Computed values

Task: estimate the DFT (LDA) result for CsYHgBr6 (P312) (at 1 GPa).
Answer: V/N 34 Å3/atom

Q: What does DFT-r2SCAN give for Ag2InZr (F-43m)?
A: The V/N is 19 Å3/atom.

Task: estimate the DFT-PBEsol result for trirutile zinc tantalate (+1.5% [001] uniaxial strain).
Answer: V/N 11 Å3/atom
In the lab, unstrained ZnTa2O6 (Pbcn) shows a volume of 11.32 Å³/atom (diffraction).

Task: estimate the PET-OMat-S (machine-learned potential) result for B20 cobalt monosilicide (-1.2% [110] uniaxial strain).
Answer: V/N 11 Å3/atom